* orthorhombic W2MoSi6 [Fmmm], point defect As(Si) (next to 1 Mo, 5 Si and 4 W), substitution level 1/18: PBEsol lattice parameter along the a axis 4.539 Å, lattice parameter b 7.843 Å, unit-cell edge length c 13.62 Å, average distance from the dopant site to its 10 nearest neighbors 2.644 Å, change in cell volume per atom 0.893 %
* rhombohedral In2CS [R3m], point defect Zn(In) (4-fold site), substitution level 1/14: PBE (remark: doubtful: the moment doesn't fit the electron count, so bands are partly filled on this k-mesh) net spin magnetic moment per cell 0.519 Bohr magnetons, largest local magnetic moment (spin contribution) 0.029 Bohr magnetons
* tetragonal Sr2HfZrO6(100) slab [I4/m], slab thickness = 11.5 Å: LDA (remark: doubtful: it includes the strain energy of another functional's geometry) E_surf 1.5 J m⁻²
* trigonal Hg2SSe [P3m1], point defect S(i)^0, 36-site supercell: PBE largest displacement of a host atom 1.130 Å
* rhombohedral Fe3Co2(0001) slab [R-3m], slab thickness = 4.1 Å: PBE largest local magnetic moment (spin contribution) 2.701 Bohr magnetons
* TaNb5N6 [P-62m], (10-10) surface, 4.4 Å film: RPBE electronic density of states near the Fermi level (within about 0.2 eV) 0.832 states/eV per atom
* hexagonal HfMoN2(11-20) slab [P-6m2], slab thickness = 5.5 Å: PBEsol (remark: doubtful: it includes the strain energy of another functional's geometry) E_surf 1.3 J m⁻²
* α-GeSe [Pnma], sheet, 4 layers: rVV10 (remark: doubtful: the k-points may have missed a band edge, or a crossing of bands) valence band maximum below the vacuum level 4.8 eV [experiment: GeSe (orthorhombic (GeS-type, Pnma)): ionisation energy = 5.47 eV (photoemission)]